{"compound": "potassium tantalum oxide", "space_group": "Pm-3m, cubic", "system": "geometry optimized with r2SCAN", "observed": "smallest direct gap 4.35 eV (single crystal, spectroscopic ellipsometry)", "method": "r²SCAN0", "calculated minimum direct band gap [eV]": 5.29}
{"compound": "Na2Zn3(SeO3)4", "space_group": "C2/c, monoclinic", "system": "geometry optimized with r2SCAN", "method": "r²SCANh", "calculated minimum direct band gap [eV]": 5.02}